{"formula": "In3P2As", "sg": "Pmm2", "case": "+2% biaxial strain in the (001) plane", "xc": "GFN1-xTB (tight binding)", "volume per atom [A^3/atom]": 27.4}
{"formula": "calcium scandium niobium oxide Ca2ScNbO6", "sg": "P4/mmm", "xc": "MACE-MPA-0+D3(BJ) (machine-learned potential)", "volume per atom [A^3/atom]": 13.1}
{"formula": "B20 NiSi", "sg": "P213", "case": "+1% biaxial strain in the (001) plane", "xc": "PET-OMat-S (machine-learned potential)", "volume per atom [A^3/atom]": 11.5, "experiment": "unstrained NiSi (Pnma): volume = 12.15 Å³/atom (diffraction)"}
{"formula": "SiGe7", "sg": "P-43m", "case": "-1% isotropic strain within the (110) plane", "xc": "GFN1-xTB (tight binding)", "volume per atom [A^3/atom]": 23.7}
{"formula": "tantalum niobium nitride TaNb3N4", "sg": "R-3m", "case": "at a pressure of 2.5 GPa", "xc": "PET-MAD-S 1.6 (machine-learned potential)", "volume per atom [A^3/atom]": 10.7}
{"formula": "Ti4C3N", "sg": "R-3m", "case": "+0.75% biaxial strain in the (0001) plane", "xc": "PBE", "volume per atom [A^3/atom]": 10.1}
{"formula": "tungsten sulfide WS3", "sg": "Pm-3m", "xc": "PET-MAD-S 1.6 (machine-learned potential)", "volume per atom [A^3/atom]": 25.3}
{"formula": "monoclinic GaAlO3", "case": "+3.6% isotropic strain within the (010) plane", "xc": "RPBE", "volume per atom [A^3/atom]": 11.3}